Task: estimate the r2SCAN+rVV10 result for PdPtCuZn (I4/mmm).
Answer: net spin moment 0.00 μB/atom

Task: estimate the r2SCAN meta-GGA result for PtRh2O4 (P21/c).
Answer: formation energy from the elements -0.70 eV per atom

Task: estimate the r2SCAN meta-GGA result for Ce2Cr2Mn6Al9 (R-3m).
Answer: formation energy from the elements -0.24 eV per atom

Q: What does r2SCAN meta-GGA give for Fe3B2 (Immm)?
A: The formation energy from the elements is -0.17 eV per atom.

Q: What does DFT (PBE) give for rock-salt LaTe (Fm-3m)?
A: The theoretical density is 6.49 g cm⁻³, the energy above the convex hull of competing phases is -169 meV/atom, the cohesive energy is 4.92 eV per atom and the electronic DOS g(EF) is 0.77 per eV per atom.
Experimentally, it has a density of 6.68 g/cm³ (cubic, theoretical density).

Task: estimate the r2SCAN meta-GGA result for Y2MnFeO6 (P21/c).
Answer: V/N 11.2 Å3/atom

Task: estimate the r2SCAN+U result for Cr3Si2O7 (P-3m1).
Answer: computed energy gap 1.29 eV

Task: estimate the r2SCAN meta-GGA result for Hf2OsAl (Fm-3m).
Answer: V/N 17.8 Å3/atom

Task: estimate the DFT (PBE) result for U3Fe4Ge4 (Immm).
Answer: net spin moment 0.06 μB/atom

Q: What does r2SCAN+U give for rutile nickel fluoride (P42/mnm)?
A: The computed minimum vertical gap between the valence and conduction bands is 4.77 eV.
In the lab, it shows a band gap of 9.0 eV.

Task: estimate the r2SCAN+U result for KCr2F6 (I212121).
Answer: formation energy from the elements -2.87 eV per atom

Q: What does r2SCAN meta-GGA give for Na4MnO2Te2 (P42/mmc)?
A: The V/N is 27.0 Å3/atom.

Q: What does HSE06 hybrid DFT give for I2O5 (iodine pentoxide) (P21)?
A: The computed minimum vertical gap between the valence and conduction bands is 3.93 eV.

Task: estimate the DFT (PBE) result for Cu4Mn3O8 (R-3m).
Answer: formation energy from the elements -1.13 eV per atom

Q: What does r2SCAN meta-GGA give for ThNBr (thorium nitride bromide) (P4/nmm) (no spin)?
A: The theoretical density is 8.02 g cm⁻³ and the cohesive energy is 6.26 eV per atom.

Task: estimate the HSEsol result for K2S3 (potassium trisulfide) (Cmc21).
Answer: computed energy gap 2.35 eV

Task: estimate the r2SCAN meta-GGA result for LuFeO3 (R3c).
Answer: computed energy gap 2.13 eV
In experiments on LuFeO3 (Pnma), the optical gap is 2.06 eV (taking the gap as direct, at an unstated temperature, from a Tauc plot of absorbance, on a powder).

Task: estimate the HSE06 hybrid DFT result for LiBa4AsSe3 (P63/mmc).
Answer: computed energy gap 1.79 eV

Q: What does r2SCAN meta-GGA give for LaZn4 (Cmcm)?
A: The formation energy from the elements is -0.37 eV per atom.
In the lab, it shows a formation enthalpy of -162 kJ/mol (powder, 298 K, solution calorimetry in liquid tin).

Q: What does r2SCAN+U+rVV10 give for cubic rubidium manganese trichloride?
A: The largest atomic magnetic moment is 4.45 Bohr magnetons, the volume magnetization μ0M is 0.00 T and the energy by which FM order is favored over the best competing order is -44 meV per magnetic atom.
In experiments on RbMnCl3 (phase not stated), the ordered moment is 3.9 μB (for Mn, 4.2 K, from (100)+(003)+(101) magnetic lines, neutron diffraction).

Task: estimate the the learned potential PET-MAD, at its own relaxed structure and not DFT's result for Lu2I2BrCl3 (C2).
Answer: MLIP-relaxed volume 46.77 Å3/atom, MLIP formation energy (MLIP-relaxed structures) -2.142 eV per atom and MLIP energy above competing phases (MLIP-relaxed structures) 15 meV/atom

Task: estimate the r2SCAN+U result for Mg3FeO4 (C2/m).
Answer: theoretical density 4.19 g cm⁻³ and energy above the convex hull of competing phases 10 meV/atom

Q: What does the RPA on formation and cohesion (on PBEsol's orbitals) give for CrB-type YGe?
A: The random-phase-approximation (RPA) formation energy is -0.96 eV per atom and the RPA atomization energy per atom is 4.80 eV per atom.

Task: estimate the r2SCAN+rVV10 result for Ti2N2ICl (P2/c).
Answer: formation energy from the elements -1.64 eV per atom